First-principles data

[PBE+D3(BJ)] MgSn₂O₃ (Cmc2₁), sheet, 1 ML: electron affinity = 3.6 eV
[LAK] orthorhombic Ag2SO4 (Fddd), (001) surface, 6.1 Å film: electron affinity = 4.7 eV
[DFT (r2SCAN)] CaAl2Si2-type BaCd₂As₂(101̄1) slab, film 6.9 angstroms in thickness: electron affinity = 3.5 eV
[revPBE+D3(BJ)] wurtzite magnesium monoxide(112̄0) slab (P6₃mc), film 9.9 angstroms in thickness: electron affinity = 2.2 eV [lab value: MgO (Fm-3m): electron affinity = 1 eV]
[r²SCAN+D3(BJ)] ZnTiAs₂S₈ (C2), sheet, 1 ML: electron affinity = 5.5 eV
[optB88-vdW] In3Se2S (Cm), sheet, 1 layer (remark: doubtful): electron affinity = 4.6 eV
[PW91] Ge₆TeS₅, sheet: electron affinity = 3.4 eV
[HSE06@PBE] gallium mononitride (GaN), (101̄0) slab, film 8.3 angstroms in thickness: electron affinity = 3.7 eV [lab value: electron affinity = 4.06 eV ((10-10) face, scanning tunnelling spectroscopy in vacuum)]
[DFT (PBEsol)] 4H-germanium(101̄0) slab (P6₃/mmc), H-passivated thin film, t = 13.9 Å: electron affinity = 3.7 eV
[HSE06@PBE] SiO2 (C2221), (110) surface, 12.9 Å film: electron affinity = 4.0 eV [lab value: SiO2 (amorphous): electron affinity = 0.9 eV (298 K)]
[DFT (PBE)] MgZn₄Te₅(112̄0) slab (R3m), film 6.6 angstroms in thickness: electron affinity = 3.5 eV
[DFT (PBE)] hafnium zirconate (HfZrO₄) (Pmmn), (100) slab, film 3.6 angstroms in thickness: electron affinity = 2.6 eV
[PBE+D3] In₂GaAs₃(112̄0) slab (P3m1), film 4.2 angstroms in thickness: electron affinity = 3.4 eV
[AM05] InScN2 (P3m1), (11-20) surface, 3.5 Å film: electron affinity = 2.5 eV
[hybrid DFT (HSE06)] antimony tritelluride (Sb₂Te₃) (R3̄m), sheet, 2 ML: electron affinity = 4.3 eV
[DFT (r2SCAN)] rock-salt ScN (Fm-3m), (110) surface, 11.2 Å film: electron affinity = 3.1 eV
[DFT (r2SCAN)] CuPt-ordered InGaAs₂(112̄0) slab (R3m), film 10.6 angstroms in thickness: electron affinity = 4.1 eV
[HSEsol] rock-salt barium monotelluride(110) slab (Fm3̄m), film 19.7 angstroms in thickness: electron affinity = 2.6 eV [lab value: BaTe (cubic, Fm-3m): electron affinity = 1.43 eV (298 K)]
[PBE0@PBE] zinc monoselenide (ZnSe), (110) slab, film 10.0 angstroms in thickness: electron affinity = 3.2 eV [lab value: electron affinity = 4.12 eV ((110) face, photoemission ionisation energy minus band gap)]
[hybrid DFT (HSE06)] Sn₂SSe(112̄0) slab (R3̄m), film 8.3 angstroms in thickness: electron affinity = 3.6 eV
[DFT (PBE)] 3R-tungsten(IV) sulfide, sheet, 4 ML (remark: doubtful): electron affinity = 3.7 eV
[DFT (r2SCAN)] CsRbPt₃S₄(110) slab (Fmm2), film 5.5 angstroms in thickness: electron affinity = 3.0 eV
[PBE+D3(BJ)] CsGaS₂-mC16(001) slab, film 13.8 angstroms in thickness: electron affinity = 2.6 eV
[vdW-DF-C09] SiV₂MoO₁₀ (P4̄), sheet, 1 ML: electron affinity = 6.4 eV
[r²SCAN+rVV10] RuTeSe(010) slab (Pmn2₁), film 18.5 angstroms in thickness: electron affinity = 4.6 eV
[HSE06@PBE] KO₃Cl phase II(112̄0) slab (R3m), film 14.3 angstroms in thickness: electron affinity = 0.8 eV
[DFT (PBEsol)] aluminum orthotantalate (AlTaO₄) (P2/c), (001) slab, film 4.9 angstroms in thickness: electron affinity = 4.1 eV
[revPBE] rhombohedral cadmium metastannate(112̄0) slab, film 11.0 angstroms in thickness: electron affinity = 5.3 eV
[DFT (LDA)] BiSbN2F2 (C2/c), sheet, 2 layers: electron affinity = 5.1 eV
[MS2] MgHgI₄ (P2₁/m), sheet, 1 ML: electron affinity = 4.1 eV
[DFT (PBE)] K₂Au₂GeSe₄, (010) film, thickness t ≈ 10 Å (ordered-cell indices), S substitution at the outermost Se sites: electron affinity = 3.6 eV
[HSE03] GaAlNP(112̄0) slab (P3m1), film 8.7 angstroms in thickness: electron affinity = 4.0 eV